Calculated properties

MgPbO3 in R3c was studied in PBE0@PBE, where its theoretical minimum direct band gap equals 2.456 eV. δ′-dititanium nitride (+3% biaxial strain in the (001) plane) was studied in PET-OMat-S (machine-learned potential), where its average volume per atom equals 13.3 Å³ per atom. In the lab, unstrained Ti2N (I41/amd) shows a volume of 12.58 Å³/atom (diffraction).